Simulation summary

Mg4ZnS3Se2 [R3m], +0.5% biaxial strain in the (0001) plane
functional: r2SCAN
volume: 23.6 Å3/atom

alpha-PtO₂ [P3̄m1]
functional: r2SCAN+rVV10
volume: 11.3 Å3/atom

rhombohedral NaBiSeTe [R3m]
functional: WC
volume: 29.2 Å3/atom

ScNb2B6 [P6/mmm]
functional: LDA
volume: 9.0 Å3/atom

Hg2Br3I [Cm], at 2 GPa
functional: BEEF-vdW
volume: 33.4 Å3/atom

orthorhombic LaMoN₃ [Pmc2₁]
functional: PBEsol
remark: doubtful: it relaxed to a cell whose proportions differ from the given one's by over 8%
volume: 12.8 Å3/atom

rhombohedral SrMg₂P₂O₈ [R3̄]
functional: PBEsol+D3(BJ)
volume: 10.8 Å3/atom

tetragonal Mg₂CuGaSe₄ [I4̄2m]
functional: BEEF-vdW
volume: 25.2 Å3/atom

ScVB4 [Immm]
functional: r2SCAN+SOC
volume: 8.8 Å3/atom

InBSb2 [P-4m2], +2% uniaxial strain along [100]
functional: vdW-DF-cx
volume: 26.3 Å3/atom

monoclinic Ca₂SiO₄ [C2/c]
functional: PBEsol
volume: 13.4 Å3/atom
experiment: Ca2SiO4 (P21/c): volume = 12.38 Å³/atom (diffraction)

cubic BaSrMgMoO₆ [F4̄3m]
functional: r2SCAN+SOC
volume: 12.8 Å3/atom

Au2Cu2InSn [I4mm]
functional: HSE06
volume: 18.1 Å3/atom

rhombohedral AuCoO₂ [R3̄m]
functional: r2SCAN
volume: 10.9 Å3/atom

rhombohedral CaPdAuZn [R3m]
functional: HSE06
volume: 20.9 Å3/atom

monoclinic HfWMo₂Te₈ [C2]
functional: LDA
volume: 24.9 Å3/atom

tetragonal InBi [P4₂/mnm]
functional: SCAN+rVV10
volume: 39.5 Å3/atom
experiment: InBi (P4/nmm): volume = 29.88 Å³/atom (diffraction)

rhombohedral Ti₂Ge₅C₇ [R3m], ε_biax = +1.2% in the (0001) plane
functional: GFN1-xTB (tight binding)
volume: 12.4 Å3/atom

trigonal LiIrSe₂ [P3̄m1]
functional: PBEsol
volume: 17.7 Å3/atom

orthorhombic ordered Sc₀.₅Al₀.₅N [Pmc2₁]
functional: PBEsol
volume: 11.7 Å3/atom

monoclinic Pb₅SnTe₆ [C2/m], ε_biax = +2.25% in the (100) plane
functional: rev-vdW-DF2
volume: 36.2 Å3/atom

monoclinic Cu₂HgSnSe₃Te [Cm]
functional: HSE06
volume: 26.2 Å3/atom

rhombohedral Ca₂LaTaO₆ [R3̄]
functional: HSE06
volume: 14.4 Å3/atom

tetragonal LiCuC₂ [P4/mmm]
functional: r2SCAN
volume: 13.7 Å3/atom